We ran HSE06@PBE on the orthorhombic SnSiO₄(010) surface [Cmmm] (13.0 Å thick) and found that its electron affinity (EA) is 5.6 eV.
When S-site Sb (Sb_S) (site 1 of 4) in trigonal tantalum molybdenum sulfide (TaMoS₄) [P3̄m1] (substituted fraction x = 1/24) is calculated with PBE+D3(BJ) (remark: doubtful: the average over energy may be far from the value at the Fermi level itself, and can even change the other way), the DOS within ~0.4 eV of E_F is 0.300 states/eV per atom.
When a neutral Se vacancy (V_Se) (site 1 of 2) in trigonal Al₄TeSe₂S [P3m1] (supercell size: 32 atoms, reference: pure elements) is calculated with PBE+D3 (remark: doubtful: it includes the strain energy of another functional's geometry), the defect formation energy is 3.4 eV.
We ran DFT-PBEsol on P substituting for S in rock-salt ScS [Fm-3m] (1 in 16) and found that its DOS within ~0.4 eV of E_F is 0.492 states/eV per atom.
When Ir-site Sb (Sb_Ir) in tetragonal ruthenium iridium oxide (RuIrO₄) [P4̄2₁m] (substituted fraction x = 1/4) is calculated with DFT-r2SCAN, the cell parameter a is 4.521 Å, the cell length c is 6.304 Å, the ⟨d_NN⟩ (dopant site, 6-fold coordination) is 1.996 Å and the relative change in volume per atom is 1.385 %.
We ran PBE+D3 on the cubic H₄NBr(110) surface [P4̄3m] (8.4 Å thick) and found that its surface formation energy is 0.3 J/m^2.
When galena (PbS) is calculated with DFT-PBEsol, the cell parameter a is 5.903 Å, the ρ_calc is 7.727 g/cc, the mean nearest-neighbor separation is 2.951 Å and the shortest interatomic distance is 2.951 Å. Experiment gives it a = 5.936 Å (galena) and a density of 7.597 g/cm³ (galena, 298 K).
When monoclinic Cd₃ZnS₂Se₂ [Cm] is calculated with DFT-PBEsol, the cell parameter a is 15.24 Å, the lattice parameter b is 4.120 Å, the cell length c is 7.140 Å, the ρ_calc is 5.223 g/cc, the mean nearest-neighbor separation is 2.452 Å and the β angle of the conventional unit cell is 117.6 deg.
We ran DFT (LDA) on a 2D slab of orthorhombic PAsO₄ [Pnma] (1-layer) and found that its ΔH_f is -1.7 eV per atom.
When Te3Se [Im-3m] is calculated with PBE+D3 (remark: doubtful), the ΔE_mix vs. Pm3̄m Te and Pm3̄m Se is 4.106 meV per atom.
We ran DFT-r2SCAN on orthorhombic K₂WBr₃Cl₃ [Fmm2] and found that its mean shortest distance from Br to any other atom is 2.537 Å.
We ran DFT-PBE on monoclinic indium gallium aluminum phosphide (InGa₂Al₃P₆) [Cm] and found that its ρ_calc is 3.323 g/cc, its mean nearest-neighbor separation is 2.394 Å, its cell parameter a is 6.834 Å, its lattice parameter b is 11.84 Å, its cell length c is 6.826 Å and its β angle of the conventional unit cell is 109.5 deg.
When a (112̄0)-oriented surface of hexagonal RuRh intermetallic [P6̄m2] (5.4 Å thick) is calculated with DFT-PBEsol, the mean nearest-neighbor separation is 2.550 Å, the film thickness measured between the outermost atomic centers is 3.952 Å and the shortest interatomic distance is 2.531 Å.
When a (112̄0)-oriented surface of rhombohedral indium aluminum oxide (InAlO₃) [R3m] (9.7 Å thick) is calculated with DFT-r2SCAN, the ionization energy is 5.9 eV.
When a (110)-oriented surface of cubic PdAu intermetallic [Pm3̄m] (11.4 Å thick) is calculated with rev-vdW-DF2, the theoretical bandgap is 0.0 eV.
When the defect stannite ZnGa₂S₄(101) surface (14.0 Å thick) is calculated with DFT-r2SCAN, the ionization energy is 6.6 eV.
We ran DFT-r2SCAN on a neutral Zn vacancy (V_Zn) in rhombohedral magnesium zinc oxide (MgZnO₂) [R3̄m] (supercell size: 28 atoms, reference: pure elements) and found that its defect formation energy is 5.5 eV.
When a (0001)-oriented surface of rhombohedral BaSr₄ intermetallic [R3̄m] (17.2 Å thick) is calculated with rev-vdW-DF2, the DOS within ~0.2 eV of E_F is 1.542 states/eV per atom.
When ScGaN2 [R-3m] is calculated with LAK, the theoretical max. energy gap near E_F is 2.172 eV and the theoretical E_LUMO − E_HOMO is 2.172 eV.
We ran DFT-r2SCAN on a neutral Te vacancy (V_Te) (site 1 of 4) in monoclinic W₃MoSe₄Te₄ [Pm] (supercell size: 24 atoms, reference: pure elements) (remark: doubtful: it includes the strain energy of another functional's geometry) and found that its defect formation energy is 2.6 eV.
We ran DFT-PBEsol on a (101)-oriented surface of tetragonal copper oxide (CuO) [P4₂/mmc] (10.1 Å thick) and found that its DOS within ~0.2 eV of E_F is 0.596 states/eV per atom.
We ran DFT-PBEsol on a neutral Na antisite on the Se site (Na_Se) in orthorhombic Na₂SeO₄ [Fddd] (cell size N_atoms = 28) and found that its net spin magnetic moment per cell is 5 Bohr magnetons and its max. atomic spin moment m_s is 1.027 Bohr magnetons.
When hexagonal lanthanum gold germanide (LaAuGe) [P6₃mc] is calculated with MACE-MPA-0 (machine-learned potential), the cell volume per atom is 24 A^3/atom. In experiments on it, the volume is 23.45 Å³/atom (diffraction).
When a (0001)-oriented slab of Te (thickness t ≈ 14 Å) is calculated with DFT-HSE06, the theoretical bandgap is 0.0 eV.